We ran CHGNet 0.3.0 (machine-learned potential) on ZrSi2 in Fddd (on the lattice of TaSi2) (remark: without LO-TO splitting) and found that its top zone-centre optical mode is 400 cm^-1. When TaSiC2 in P63mc, hexagonal is calculated with DFT (PBEsol), the lowest optical phonon frequency at Γ (imaginary shown as negative) is 54.36 cm^-1. When ZnIn2S4 in P63mc (-1% uniaxial strain along [1-100]) is calculated with HSE06+D3(BJ)-ATM, the calculated smallest direct gap is 1.014 eV. Experimentally, unstrained ZnIn2S4 (hexagonal, P63mc) has a band gap of 2.4 eV (powder, UV-vis diffuse reflectance). We ran rVV10 on ordered W0.5Mo0.5STe in P-6m2, hexagonal and found that its shear modulus (VRH average) is 29.44 GPa, its Young's modulus E in the Hill approximation is 73.76 GPa, its C11 is 152.0 GPa, its C12 is 54.33 GPa, its C13 is 13.45 GPa and its C33 is 54.45 GPa. When ordered VW0.5Mo0.5Te4 in P-6m2, hexagonal is calculated with rev-vdW-DF2, the ρ_calc is 7.697 g/cc, the mean nearest-neighbour (NN) spacing is 2.717 Å, the lattice constant a is 3.558 Å, the c is 27.59 Å and the average Te-site bond length (3 nearest neighbors) is 2.717 Å. We ran DFT (PBE) on NbRh3 in Pm-3m (on the lattice of HfRh3) and found that its density of states within about 0.2 eV of the Fermi energy is 0.585 states/eV per atom and its avg. Fermi velocity vF is 5.069 10⁵ m/s. We ran MACE-MPA-0 (machine-learned potential) on Al3NiRhIr in P3m1, trigonal and found that its shear modulus (VRH average) is 70.00 GPa, its Young's modulus E in the Hill approximation is 188.1 GPa, its C11 is 323.7 GPa, its C12 is 147.9 GPa, its C13 is 126.2 GPa and its C33 is 356.9 GPa. We ran DFT (PBE) on Cr9Sc2Y in R-3m, rhombohedral and found that its total magnetic moment per atom is 0.0 μB/atom. We ran revTPSS on ordered Sn0.5Ge0.25Si0.25O2 in Pm, monoclinic (-1.5% biaxial strain in the (001) plane) and found that its effective mass of electrons is 0.25 m0. When Ta3VO10 in Pm (+0.8% biaxial strain in the (001) plane) is calculated with DFT (PBEsol) (remark: doubtful), the effective mass of electrons is 2.68 m0. When InGaAl2Sb4 in Pmm2 is calculated with r2SCAN+D4, the effective mass of electrons is 0.14 m0. When Li4RbCsCl6 in C2/m, monoclinic (-1% biaxial strain in the (001) plane) is calculated with DFT (PBE), the effective mass of electrons is 0.44 m0.